Calculated properties

Ac<sub>2</sub>Ni<sub>3</sub>O<sub>9</sub> (actinium nickel oxide) in I23 by DFT-HSE06 => theoretical least direct gap 2.39 eV, density 7.42 g/cm³, energy above competing phases 150 meV/atom
Be<sub>3</sub>SiB<sub>2</sub> in P3<sub>1</sub> by DFT-r2SCAN => volume 8.6 Å³/atom
LiNbO3-type TiMnO<sub>3</sub> by r2SCAN+U => volume 10.8 Å³/atom [experimental value: TiMnO3 (R-3): volume = 10.89 Å³/atom (diffraction)]
Y<sub>2</sub>Ge<sub>3</sub>N<sub>4</sub> in P4<sub>2</sub>/m by the learned potential PET-MAD, at its own relaxed structure and not DFT's => volume in a learned potential, at its own relaxed structure 15.78 Å³ per atom, formation energy in a learned potential, at its own relaxed structures -0.631 eV per atom, energy above rivals in a learned potential, at its own relaxed structures 309 meV per atom